First-principles data

When a (110)-oriented surface of Cu₂Y₃ (Cmmm) (8.5 Å thick) is calculated with r2SCAN, the computed band gap is 0.0 eV.
When a (010)-oriented surface of Pd₃La₃Ge (Imm2) (4.3 Å thick) is calculated with r2SCAN, the computed band gap is 0.0 eV.
When a (10-10)-oriented surface of dimagnesium germanide (P-62m) (6.2 Å thick) is calculated with r2SCAN, the computed band gap is 0.0 eV. Measurements on bulk Mg2Ge (antifluorite, Fm-3m) find a band gap of 0.54 eV (298 K).
When a 2D sheet of zinc tin trioxide (R3m) (2 monolayers) is calculated with PBEsol+D3, the computed band gap is 0.0 eV. As measured, bulk ZnSnO3 (R-3) has an optical gap of 3.7 eV (at an unstated temperature, by optical absorption).
When a (001)-oriented surface of CuZrLa (Cmcm) (9.9 Å thick) is calculated with HSE06, the computed band gap is 0.0 eV.
When the (100) surface of Ag2AlF5 (Immm) (9.2 Å film) is calculated with r2SCAN, the computed band gap is 1.9 eV.
When GaAl₃La₄ (C2/m) is calculated with r2SCAN, the computed band gap is 0.0 eV.
We ran HSE12s on the (110) surface of CoPtCuAl5 (P4mm) (8.0 Å film) and found that its computed band gap is 0.0 eV.
When a (11-20)-oriented surface of Fe₅Ge (P-3m1) (4.0 Å thick) is calculated with PBEsol+DMFT, the computed band gap is 0.0 eV.
When a 2D sheet of SnNi₅Se₂ (I4/mmm) (1-layer-thick film) is calculated with r²SCAN+rVV10, the computed band gap is 0.0 eV.
We ran r²SCAN+rVV10 on a (001)-oriented surface of MgLiCl₂Br (P2₁/m) (9.0 Å thick) and found that its computed band gap is 5.5 eV.
We ran PBEsol on a (010)-oriented surface of NiPt₆Co₂ (Fmmm) (16.8 Å thick) and found that its computed band gap is 0.0 eV.
We ran r2SCAN on a (001)-oriented surface of SnZn₅Ca₆ (Immm) (7.7 Å thick) and found that its computed band gap is 0.0 eV.
We ran revTPSS on a (110)-oriented surface of silver metaborate (I-42d) (4.9 Å thick) and found that its computed band gap is 1.5 eV.
We ran r2SCAN on Al₃In₂O₈ (C2/m) and found that its computed band gap is 0.0 eV.
When a (11-20)-oriented surface of BiBa₂I (R-3m) (12.6 Å thick) is calculated with HSE06, the computed band gap is 1.1 eV.